At the LDA level, rock-salt YS (space group Fm-3m) (at 1.5 GPa) shows a V/N of 19.6 Å³/atom. Experimentally, YS (Fm-3m) at ambient pressure has a volume of 20.65 Å³/atom (diffraction).
According to r²SCAN, tetragonal In (space group I4/mmm, No. 139) (uniaxial [100] strain of +2.4%) has a V/N of 26.4 Å³/atom. Experiment gives unstrained In (I4/mmm) a volume of 26.14 Å³/atom (diffraction).
According to GGA-PBEsol, trigonal Al1 B2 N2 P1 (space group P3m1, No. 156) has a V/N of 9.5 Å³/atom.
According to GGA-PBE, cubic Cu2 In1 Ni1 (space group F-43m, No. 216) has a V/N of 13.9 Å³/atom.
At the GGA-PBE level, monoclinic In2 S3 (space group Cc, No. 9) shows a V/N of 27.3 Å³/atom. Measurements on In2 S3 (R-3c) find a volume of 21.83 Å³/atom (diffraction).
According to GGA-PBEsol, tetragonal Ga1 Li1 O2 (space group I4_1/amd, No. 141) has a V/N of 8.7 Å³/atom. When Ga1 Li1 O2 (Pna21) is measured, the volume is 10.75 Å³/atom (diffraction).
According to r2SCAN+D3(BJ), trigonal Al1 Ga1 In1 P3 (space group P3m1, No. 156) (uniaxial [0001] strain of +0.8%) has a V/N of 22.0 Å³/atom.
At the GGA-PBEsol level, 3C-SiC (space group F-43m) (+2% uniaxial strain along [110]) shows a V/N of 10.5 Å³/atom. Experimentally, unstrained SiC (F-43m) has a volume of 10.35 Å³/atom (diffraction).
According to GGA-PBE, hexagonal Ge1 Si1 (space group P-6m2, No. 187) has a V/N of 22.1 Å³/atom.
At the LDA level, AgCd (space group Pm-3m) shows a V/N of 17.1 Å³/atom. As measured, AgCd (Pm-3m) has a volume of 18.46 Å³/atom (diffraction).
According to PET-OMAD-S (machine-learned potential), hexagonal Mg1 Na5 (space group P-62m, No. 189) has a V/N of 33.0 Å³/atom.
At the TPSS level, KYO2 (space group R-3m) shows a V/N of 16.3 Å³/atom.
According to GGA-PBE, kotulskite (PdTe) has a V/N of 22.0 Å³/atom. Measurements on PdTe (P63/mmc) find a volume of 21.17 Å³/atom (diffraction).
According to MACE-MPA-0 (machine-learned potential), InB2N2P (space group I-4m2) (remark: doubtful: it relaxed to a cell whose proportions differ from the given one's by over 8%) has a V/N of 10.6 Å³/atom.
At the GGA-PBEsol level, α-GeTe (external pressure of 1 GPa) shows a V/N of 25.6 Å³/atom. In the lab, GeTe (Fm-3m) at ambient pressure shows a volume of 27.27 Å³/atom (diffraction).
According to non-SCC DFTB (tight binding), low quartz (SiO2) (external pressure of 8 GPa) has a V/N of 10.4 Å³/atom. When SiO2 (P3221) at ambient pressure is measured, the volume is 12.55 Å³/atom (diffraction).